HSE06 gives the (110) surface of YScN2 in P4/mmm (11.8 Å film) an ionization potential (IP) of 3.77 eV. r²SCAN predicts that a neutral Ag antisite on the Cu site (Ag_{Cu}) in AgCu3O2 in R-3m, No. 166 (24-atom supercell, referenced to the pure elements) has a formation energy of 0.66 eV. PBEsol predicts that a (1 0 0)-oriented surface of Ni2S2Tl in I4/mmm, No. 139 (3.7 Å thick) has a γ_surf of 0.44 J/m^2. PBEsol predicts that a neutral Si vacancy defect (Vac_{Si}) in alpha-cristobalite O2Si in P41212, No. 92 (supercell size: 24 atoms) has a mean radial shift ⟨Δr⟩ of the defect's first neighbours (negative if inward) of -0.205 Å and a maximum atomic displacement in the host lattice of 0.575 Å. rev-vdW-DF2 gives GeS8Sb4Sn in Cm, No. 8 a volume of 23.9 Å³/atom. PBE gives a (0 1 0)-oriented surface of HfN4Ti3 in C2/m, No. 12 (7.7 Å thick) a γ_surf of 2.70 J/m^2. PBE predicts that an atomically thin sheet of GeSe (in-plane strain εxx = εyy = -1%) has a lattice parameter a of 3.625 Å and a geometric thickness (center to center of the outermost atoms) of 1.461 Å. LDA gives orthorhombic GeS in Pnma a calculated energy band gap of 1.04 eV. Experiment gives it a band gap of 1.7 eV (approximate value). PET-OMat-S+D3(BJ) (machine-learned potential) gives a Si-on-In substitution (Si_{In}) (site 1 of 5) in BIn5N4P2 in P3m1, No. 156 (substitution level 1/15) a ΔE_sub of -1.08 eV. r²SCAN predicts that orthorhombic CKNS has a lattice parameter a of 6.693 Å, a lattice parameter b of 6.657 Å and a unit-cell parameter c of 7.500 Å. In experiments on it, a = 6.66, b = 6.635, c = 7.58 Å (diffraction, on the paper's own axes). RPBE gives a (1 0 0)-oriented surface of Mn2Sb in P4/nmm, No. 129 (9.7 Å thick) (remark: not the ground state) a net magnetization of 1.68 μB per atom. PBEsol gives Sb substituting for Sn (site 2 of 2) in PdAuSn8 in C2 (1 in 24) a lattice parameter a of 6.525 Å, a lattice parameter b of 11.49 Å, a unit-cell parameter c of 6.462 Å, an avg. dopant–NN distance (4 neighbors) of 2.931 Å and a relative change in mean atomic volume of 0.034 %. PET-OMat-S (machine-learned potential) predicts that Co5FeNiPt in Immm, No. 71 has a bulk elastic modulus of 188 GPa. PBE predicts that a B-on-N substitution (B_{N}) (next to 3 Hf and 3 Zr) in CHf2N3Zr2 in R-3m, No. 166 (substitution level 1/12) has a ΔE_sub of 2.19 eV. PBEsol predicts that a (0 1 0)-oriented surface of Hg3S2Se in Cm, No. 8 (6.3 Å thick) has a calculated energy band gap of 0.82 eV. optB86b-vdW gives the (100) surface of IrO2 in P42/mnm (17.9 Å film) (remark: doubtful: it includes the strain energy of another functional's geometry) a γ_surf of 2.36 J/m^2. LDA gives a Bi-on-Ti substitution (Bi_{Ti}) in S4TiZr in P-3m1, No. 164 (substitution level 1/4) a calculated electronic gap between occupied and empty levels of 0.000 eV. PBEsol predicts that Ga substituting for Mg in MgCu4Sn in F-43m (1 in 4) has a ΔE_sub of 0.83 eV. WC gives NbO10P2Ta in P4mm, No. 99 a CBM effective mass of 1.39 m₀. PBEsol gives a F-on-O substitution (F_{O}) (site 4 of 4) in Mg3O4Zn in Pmm2, No. 25 (substitution level 1/16) a ΔE_sub of 0.74 eV. PBEsol gives a (0001)-oriented surface of Cu3InO2 in R-3m, No. 166 (13.0 Å thick) an average distance from each atom to its closest neighbor of 1.931 Å, a distance between the top and bottom atomic planes of the slab of 10.73 Å and a min. internuclear distance of 1.820 Å. PBEsol gives rock-salt NSc a ν_VRH of 0.191, a polycrystalline longitudinal elastic wave velocity vl of 9.982 km/s, a shear sound speed (polycrystalline) of 6.167 km/s and an elastic-constant Debye temperature TD of 905.7 K. Experiment gives it a Debye temperature of 721 K. PBE predicts that AgAu4 in Immm, No. 71 has a volume of 17.9 Å³/atom. PET-OMat-S+D3(BJ) (machine-learned potential) gives Al4As4GaInSb2 in Cm, No. 8 a volume of 25.6 Å³/atom. HSEsol gives Ge3Si2Sn in Cm, No. 8 a calculated width of the largest electronic gap close to EF of 0.610 eV and a calculated electronic gap between occupied and empty levels of 0.610 eV. PBEsol+D3(BJ) gives a sheet of BiSbS3 an electron affinity of 5.33 eV. PBE+U gives CdMgO6Ti2 in R3, No. 146 (remark: doubtful) a CBM effective mass of 2.25 m₀. PW91 predicts that a (10-10)-oriented surface of Fe2P-type GePt2 (17.8 Å thick) has a vacuum work function of 5.08 eV. PBE predicts that a neutral Al vacancy in zinc-blende AlAs in F-43m (32-atom cell) (remark: doubtful: the moment doesn't fit the electron count, so bands are partly filled on this k-mesh) has a total magnetization of the cell of 1.689 μB and a largest atomic spin magnetic moment of 0.119 μB. PBE predicts that a (1 1 0)-oriented surface of BrIKRb in P4/mmm, No. 123 (3.5 Å thick) has an electron affinity of 1.67 eV. r²SCAN predicts that a neutral Y antisite on the Ta site (Y_{Ta}) (site 1 of 2) in LaO8Ta2Y in C2, No. 5 (24-atom supercell, referenced to the pure elements) (remark: doubtful) has a formation energy of 4.37 eV. r²SCAN gives a (0 0 1)-oriented surface of rock-salt CGe in Fm-3m, No. 225 (19.5 Å thick) an average distance from each atom to its closest neighbor of 2.141 Å, a distance between the top and bottom atomic planes of the slab of 17.32 Å and a min. internuclear distance of 2.119 Å.